Calculated properties

Within DFT-PBE, B2 CoFe [Pm-3m] is found to have a lattice constant a of 2.845 Å. In the lab, it shows a = 2.857 Å (CsCl type). NaInSe₂ [R-3m] was studied in DFT-PBEsol, where its lattice constant a equals 3.972 Å, its lattice constant c equals 20.90 Å, its density equals 5.158 g/cm³, its mean distance to the nearest neighbour equals 2.823 Å and its shortest distance between two atoms equals 2.762 Å. Experiment gives it a = 3.972, c = 20.89 Å (CsCl2I type). A Pb-for-Bi substitution (site 1 of 2) in monoclinic BaBiO₃ [C2/m] (12.5% Pb) was studied in DFT-PBEsol, where its lattice constant a equals 10.59 Å, its lattice constant b equals 6.119 Å, its lattice constant c equals 6.169 Å, its mean distance from the doped site to its 6 nearest neighbours equals 2.218 Å and its change in volume per atom equals -0.543 %. A Si-for-P substitution (next to 4 Ga) in Ga₅AlP₆ [C222] (1 in 12) was studied in DFT-r2SCAN, where its lattice constant a equals 5.444 Å, its lattice constant b equals 16.55 Å, its lattice constant c equals 5.449 Å, its mean distance from the doped site to its 4 nearest neighbours equals 2.389 Å and its change in volume per atom equals 0.730 %. B₂AsSb [R3m] was studied in DFT (LDA), where its lattice constant a equals 3.508 Å, its lattice constant c equals 17.22 Å, its density equals 5.925 g/cm³, its mean distance to the nearest neighbour equals 2.096 Å and its shortest distance between two atoms equals 2.040 Å. Within DFT-PBE, Na₃HfF₈ [Cmcm] is found to have a lattice constant a of 7.563 Å, a lattice constant b of 14.51 Å and a lattice constant c of 7.153 Å. rock-salt PbSe was studied in DFT-PBEsol, where its lattice constant a equals 6.106 Å, its density equals 8.348 g/cm³, its mean distance to the nearest neighbour equals 3.053 Å and its mean distance from Se to its 6 nearest neighbours equals 3.053 Å. As measured, it has a = 6.127 Å (rock salt, 300 K, neutron powder diffraction) and a density of 8.3 g/cm³. Within DFT-PBEsol, Zr₂TiN₃ [Immm] is found to have a lattice constant a of 3.144 Å, a lattice constant b of 4.457 Å, a lattice constant c of 9.419 Å, a density of 6.853 g/cm³, a mean distance to the nearest neighbour of 2.196 Å and a shortest distance between two atoms of 2.179 Å. Al4As3P [P-43m] was studied in DFT-r2SCAN, where its lattice constant a equals 5.624 Å. Within PBE+D3(BJ), HgSiCSe [R3m] is found to have a lattice constant a of 3.824 Å, a lattice constant c of 18.98 Å, a density of 6.624 g/cm³, a mean distance to the nearest neighbour of 2.070 Å and a mean spacing of the layers of 6.328 Å. An Ag-for-Pt substitution (site 3 of 3) in Pt₈In₂As [P4/mmm] (6.25% Ag) was studied in DFT-r2SCAN, where its lattice constant a equals 4.030 Å, its lattice constant c equals 11.15 Å, its mean distance from the doped site to its 12 nearest neighbours equals 2.860 Å and its change in volume per atom equals 0.481 %. Within DFT-r2SCAN, a Zn-for-Al substitution (next to 10 Al and 3 Co) in Co₂Al₅ [P6₃/mmc] (1 in 20) is found to have a lattice constant a of 7.598 Å, a lattice constant c of 7.518 Å, a mean distance from the doped site to its 13 nearest neighbours of 2.785 Å and a change in volume per atom of -0.208 %. SiO2 [P6222] was studied in DFT-PBEsol, where its lattice constant a equals 5.107 Å, its lattice constant c equals 5.588 Å, its density equals 2.372 g/cm³, its mean distance to the nearest neighbour equals 1.625 Å and its mean distance from Si to its 4 nearest neighbours equals 1.625 Å. In experiments on SiO2 (P6222), a = 5.01, c = 5.47 Å (β-quartz, high-temperature phase) and the density is 2.533 g/cm³ (β-quartz). Within DFT-PBE, ordered Mg₀.₅Cd₀.₅ [P3m1] is found to have a lattice constant a of 3.224 Å and a lattice constant c of 14.86 Å. Sc substituting for Hf in HfNbAlC [P-3m1] (1 in 8) was studied in DFT-PBEsol, where its lattice constant a equals 3.172 Å, its lattice constant c equals 14.09 Å, its mean distance from the doped site to its 3 nearest neighbours equals 2.247 Å and its change in volume per atom equals 0.208 %. Within DFT-PBE, a Hg-for-Ga substitution (12-fold site) in ordered In₀.₂₅Al₀.₁₂₅Ga₀.₆₂₅ [Fmmm] (10% Hg) is found to have a lattice constant a of 6.193 Å, a lattice constant b of 8.082 Å, a lattice constant c of 13.55 Å, a mean distance from the doped site to its 12 nearest neighbours of 3.091 Å and a change in volume per atom of 2.149 %. Within DFT-r2SCAN, As substituting for Zn in Mg2ZnSSe2 [I-4m2] (11.1% As) is found to have a lattice constant a of 4.130 Å, a lattice constant c of 16.98 Å, a mean distance from the doped site to its 4 nearest neighbours of 2.668 Å and a change in volume per atom of 1.109 %. A Cd-for-Tl substitution (next to 1 As and 3 P) in TlAlPAs [R3m] (1 in 8) was studied in DFT-PBE, where its lattice constant a equals 4.145 Å, its lattice constant c equals 41.30 Å, its mean distance from the doped site to its 4 nearest neighbours equals 2.565 Å and its change in volume per atom equals -1.139 %. Within DFT-PBE, an As-for-S substitution in InS [Pnnm] (6.25% As) (remark: doubtful) is found to have a lattice constant a of 5.055 Å. TiSiC₂ [P3m1] was studied in DFT-PBEsol, where its lattice constant a equals 3.241 Å, its lattice constant c equals 5.057 Å, its density equals 3.609 g/cm³, its mean distance to the nearest neighbour equals 1.913 Å and its shortest distance between two atoms equals 1.881 Å. Within DFT-PBE, an Ag-for-Na substitution in NaFeO₂ [C2/m] (1 in 8) is found to have a lattice constant a of 5.389 Å, a lattice constant b of 3.016 Å, a lattice constant c of 5.709 Å, a mean distance from the doped site to its 6 nearest neighbours of 2.451 Å and a change in volume per atom of 1.160 %. Within DFT-PBEsol, BaFe₂S₃ [Cmcm] is found to have a lattice constant a of 8.588 Å, a lattice constant b of 10.37 Å, a lattice constant c of 5.120 Å, a density of 5.028 g/cm³, a mean distance to the nearest neighbour of 2.318 Å and a mean distance from Ba to its 18 nearest neighbours of 3.519 Å. When BaFe2S3 (Cmcm) is measured, a = 8.784, b = 11.219, c = 5.286 Å (diffraction, on the paper's own axes). Within DFT-PBEsol, a Sn-for-Al substitution (site 2 of 3) in ordered Ga₀.₅Al₀.₅N [Cm] (16.7% Sn) is found to have a lattice constant a of 11.76 Å, a lattice constant b of 3.192 Å, a lattice constant c of 7.584 Å, a mean distance from the doped site to its 4 nearest neighbours of 2.116 Å and a change in volume per atom of 4.688 %. Within r2SCAN+D3(BJ), ordered WSe₀.₂₅S₁.₇₅ [Cm] is found to have a lattice constant a of 25.61 Å, a lattice constant b of 3.185 Å and a lattice constant c of 5.513 Å. Zr₂W₂C₃ [R3m] was studied in DFT-r2SCAN, where its lattice constant a equals 3.164 Å and its lattice constant c equals 30.72 Å. Within PBE+D3(BJ), CrO₃ [Ama2] is found to have a lattice constant a of 5.743 Å, a lattice constant b of 8.529 Å and a lattice constant c of 4.809 Å. In the lab, CrO3 (Ama2) shows a = 5.743, b = 8.557, c = 4.789 Å (diffraction, on the paper's own axes). Within DFT-r2SCAN, ordered Si₀.₅Ge₀.₅ [Ama2] is found to have a lattice constant a of 3.925 Å, a lattice constant b of 11.09 Å, a lattice constant c of 7.846 Å, a density of 3.918 g/cm³, a mean distance to the nearest neighbour of 2.379 Å and a shortest distance between two atoms other than H of 2.365 Å. Within DFT-PBEsol, ordered SrHf₀.₅Zr₀.₅O₃ [P4/mbm] is found to have a lattice constant a of 5.725 Å, a lattice constant c of 8.292 Å, a density of 6.610 g/cm³, a mean distance to the nearest neighbour of 2.175 Å and a mean distance from Zr to its 6 nearest neighbours of 2.084 Å. A (100) film of LiFeAs (about 8 Å thick) was studied in DFT-PBE, where its lattice constant a equals 3.783 Å, its lattice constant b equals 6.155 Å, its mean distance to the nearest neighbour equals 2.414 Å and its height between the outermost atoms equals 5.843 Å. Within PBE+D3(BJ), a Cd-for-Ga substitution (next to 1 Ga and 3 S) in ordered GaSe₀.₅S₀.₅ [R3m] (12.5% Cd) is found to have a lattice constant a of 3.749 Å, a lattice constant c of 22.86 Å, a mean distance from the doped site to its 4 nearest neighbours of 2.536 Å and a change in volume per atom of 1.122 %. ordered Sn₀.₃Ge₀.₃Si₀.₄ [Cm] was studied in DFT-PBEsol, where its lattice constant a equals 7.156 Å, its lattice constant b equals 4.132 Å and its lattice constant c equals 17.04 Å. Within PBE+D3(BJ), a N-for-S substitution in cinnabar (HgS) (1 in 12) is found to have a lattice constant a of 4.156 Å, a lattice constant c of 9.452 Å, a mean distance from the doped site to its 2 nearest neighbours of 2.112 Å and a change in volume per atom of -1.202 %.